| compound | symmetry | case | method | volume [Å³ per atom] | expt. |
|---|---|---|---|---|---|
| InS | I4/mmm | P = 1.5 GPa | PET-OMat-S (machine-learned potential) | 22.3 | InS (Pnnm) at ambient pressure: volume 23.29 Å³/atom (diffraction) |